Computed values

At the PET-OMat-S+D3(BJ) (machine-learned potential) level, Pt1 S6 Se1 Te1 (Cm, no. 8) shows a formation energy of -0.10 eV per atom.
At the BEEF-vdW level, Ba1 Ge2 Pt1 Sn1 (I4mm, no. 107) shows a formation energy of -0.60 eV per atom.
At the r²SCAN level, Hf1 O6 Pb2 Zr1 (P1, no. 1) (remark: doubtful: the cells may differ in a second way, such as a distortion that only some of them made, so their differences needn't come from the stated change) shows an energy of mixing from PbZrO3 and PbHfO3 in the Cm structure of -1.179 meV/atom.
According to TM, B1 In1 Sb2 (P-4m2, no. 115) (uniaxial ε_[001] = +1.6%, ε⊥ = 0) has a density of states within about 0.2 eV of the Fermi level of 0.144 states/eV per atom, an energy relative to the unstrained cell of 2.098 meV/atom and a uniaxial stress, positive in tension of 1.734 GPa.
According to HSE, Cu1 La1 Sc2 (P4mm, no. 99) (in the LaY₂Cu lattice) has a lowest optical phonon at the zone centre (negative if imaginary) of 58.08 cm⁻¹.
According to MGGAC, C1 N3 Nb2 V2 (Pmm2, no. 25) has a density of states within about 0.2 eV of the Fermi level of 0.497 states/eV per atom.
According to rigid-ion Morse (force field), rutile SnO2 (P42/mnm) (+3% biaxial strain in the (100) plane) has a volume of 12.3 Å³ per atom. Experimentally, unstrained SnO2 (P42/mnm) has a volume of 11.91 Å³/atom (diffraction).
According to r²SCAN, HfPt2Ag (P4/mmm) has a resistivity times mean free path, ρλ (in the basal plane) of 12.75 10⁻¹⁶ Ω m² and a resistivity times mean free path, ρλ (along c) of 30.70 10⁻¹⁶ Ω m².
At the HSE06+BSE level, Ba1 O8 S1 Se1 Sr1 (P3m1, no. 156) shows a binding energy of the lowest direct exciton of 2.276 eV and a refractive index at 589 nm with excitons of 1.662.
At the r²SCAN level, Ru2Pt (P-62m) (on the lattice of Ru2Ni) shows a density of states within about 0.2 eV of the Fermi level of 1.007 states/eV per atom, a Drude plasma energy (mean over directions) of 6.294 eV, a Drude plasma energy (along c) of 6.662 eV, a resistivity times mean free path, ρλ (mean over directions) of 5.793 10⁻¹⁶ Ω m², a resistivity times mean free path, ρλ (in the basal plane) of 6.867 10⁻¹⁶ Ω m² and a resistivity times mean free path, ρλ (along c) of 4.411 10⁻¹⁶ Ω m².
At the r²SCAN level, Br4 O1 Tl1 W1 (C2/m, no. 12) shows a density of states within about 0.4 eV of the Fermi level of 0.571 states/eV per atom.
At the r²SCAN level, Ag1 Al1 Se1 Te1 (I2₁2₁2₁, no. 24) shows a formation energy of -0.58 eV per atom.